Simulation summary

Calculations on the (011) surface of CuPdTe4 in P2/m with r2SCAN+rVV10 (remark: perhaps lowered by a distortion) yield a specific surface energy of 0.5 J m-2.

With r²SCAN, we obtain for HfNb5C6 in No. 12 an average volume per atom of 11 Å^3/atom.

With r2SCAN+rVV10, we obtain for LaAg(IO3)4 in No. 9 a net magnetization of 0.0 μB per atom.

Calculations on wolframite-type MgMoO4 in P2/c with r²SCAN yield a calculated direct band gap of 2.96 eV. Experiment gives MgMoO4 (C2/m) a band gap of 4.97 eV (single crystal, optical absorption edge).

With r2SCAN+rVV10, we obtain for Mn2ZrSe6 in No. 164 (remark: the magnetic order is undecided) a net magnetization of 0.7 μB per atom.

Calculations on Zn3In2Te6 in No. 146 with r²SCAN yield an optical dielectric constant calculated with r2SCAN of 8.37.

With r2SCAN+rVV10, we obtain for Sr2PaO4 in No. 55 a formation enthalpy of -3.4 eV/atom.

With r²SCAN, we obtain for Ti2S3 in C2/m an average volume per atom of 17 Å^3/atom.